zincblende CdS [F-43m, no. 216] / DFT-PBE / heat of formation: -0.64 eV per atom [experimental value: formation enthalpy = -148 kJ/mol (give or take 0.022, at 298 K, by oxide melt solution calorimetry)]
ZrTa3Si4 [Pm] / DFT (LDA) / heat of formation: -0.61 eV per atom
Pt2 Se6 Sn1 [P-3m1, no. 164] / optB88-vdW (remark: doubtful: it includes the strain energy of another functional's geometry) / heat of formation: -0.32 eV per atom
YCo9Si4 [I4/mcm] / DFT-PBE / heat of formation: -0.49 eV per atom
Bi1 Li1 O3 [R-3c, no. 167] / PBE+rVV10L / heat of formation: -1.26 eV per atom
Pt1 Se1 Te1 [P3m1, no. 156] / r2SCAN+rVV10 (remark: doubtful: it includes the strain energy of another functional's geometry) / heat of formation: -0.42 eV per atom
In4Al2P3Sb3 [Cm] / DFT-r2SCAN / heat of formation: -0.28 eV per atom
Br6 Cs1 Pb2 Rb1 [P4/mmm, no. 123] / MACE-MPA-0+D3(BJ) (machine-learned potential) / heat of formation: -1.52 eV per atom
Re1 S1 Te1 [P-6m2, no. 187] / MACE-MPA-0 (machine-learned potential) (remark: doubtful: it includes the strain energy of another functional's geometry) / heat of formation: -0.01 eV per atom
WCrSb2 [P-6m2] / DFT-PBEsol (remark: not the ground state; doubtful: it includes the strain energy of another functional's geometry) / heat of formation: 0.49 eV per atom
LaZrNO2 [Pmma] / DFT-PBEsol / heat of formation: -2.71 eV per atom
Rb4V2O7 [C2/m] / PBE+U / heat of formation: -2.37 eV per atom
BiCoS3 [P4mm] / MACE-MPA-0 (machine-learned potential) (remark: doubtful: it includes the strain energy of another functional's geometry) / heat of formation: -0.13 eV per atom
Al1 B2 N6 Sc3 [Amm2, no. 38] / rev-vdW-DF2 / heat of formation: -0.83 eV per atom
TiSiC2 [P3m1], P3m1 order with 12% unlike pairs / DFT-PBEsol (remark: doubtful: it includes the strain energy of another functional's geometry) / heat of formation: -0.17 eV per atom
Ge1 O8 Si1 Zr2 [Cmm2, no. 35] / DFT-PBEsol / heat of formation: -2.76 eV per atom
Al1 N3 Sc2 [P-3m1, no. 164] / DFT-PBE / heat of formation: -1.62 eV per atom
Cu2 K2 Se1 Te1 [P4mm, no. 99] / DFT-PBEsol / heat of formation: -0.54 eV per atom
Co1 Ge6 Ni2 [I4/mmm, no. 139] / DFT-PBEsol (remark: doubtful: it includes the strain energy of another functional's geometry) / heat of formation: -0.23 eV per atom
Al1 Ga2 P2 Sb1 [Cm, no. 8] / PET-MAD-S 1.6 (machine-learned potential) / heat of formation: -0.43 eV per atom
Cd1 Na2 O6 Se2 [R-3m, no. 166] / DFT (LDA) / heat of formation: -1.44 eV per atom
In2AlAs3 [P-3m1] / DFT-PBEsol / heat of formation: -0.10 eV per atom
Cd2TiGeO6 [R3] / DFT-PBE / heat of formation: -1.84 eV per atom
Hf3 Se8 V1, atomically thin sheet / DFT-PBE (remark: doubtful) / heat of formation: -1.17 eV per atom
Ag1 F6 Hg1 V1 [P-31c, no. 163] / PBE+U / heat of formation: -2.25 eV per atom
Pb1 Sc4 Zn1 [P-6m2, no. 187] / DFT (LDA) (remark: doubtful: it includes the strain energy of another functional's geometry) / heat of formation: -0.33 eV per atom
Ti4MoN5 [R-3m] / WC (remark: doubtful: it includes the strain energy of another functional's geometry) / heat of formation: -1.63 eV per atom
B1 SrO / DFT-PBEsol / heat of formation: -2.83 eV per atom [experimental value: formation enthalpy = -3.07 eV/atom (298 K)]
F9 Mg3 Mn1 Rb1 [P-6c2, no. 188] / PBE+U / heat of formation: -3.46 eV per atom
Al1 In1 N3 Sc1 [P3m1, no. 156] / PET-OMAD-S (machine-learned potential) / heat of formation: -1.01 eV per atom
AgScPBr [R3m] / MACE-MPA-0 (machine-learned potential) / heat of formation: -0.98 eV per atom
α-CdSO₄ / DFT-PBE / heat of formation: -1.34 eV per atom [experimental value: formation enthalpy = -926.17 kJ/mol (298 K)]